DFT results

Q: What does WC give for Pd3Rh2 [R-3m] (under 8 GPa)?
A: The calculated band-gap energy is 0.00 eV.

Q: What does hybrid DFT (HSE06) give for NiCo8Ir2 [C2/m]?
A: The DOS within ~0.4 eV of EF is 0.377 states/eV per atom, the spin polarization near EF is -33.87 % and the largest local spin magnetic moment μ_spin is 2.199 μB.

Q: What does hybrid DFT (HSE06) give for wurtzstannite copper zinc tin sulphide (under 12 GPa)?
A: The longest Zn–X distance (X = first-shell neighbor) is 2.266 Å and the relative volume variation is -11.73 %.

Task: estimate the DFT (PBEsol) result for FeCsO2 [Fd-3m] (remark: not the ground state).
Answer: DOS within ~0.2 eV of EF 0.539 states/eV per atom, spin polarization near EF -47.92 % and largest local spin magnetic moment μ_spin 2.229 μB
Experimentally, FeCsO2 (Pbca) has an ordered moment of 3.9 μB (for Fe, neutron powder diffraction).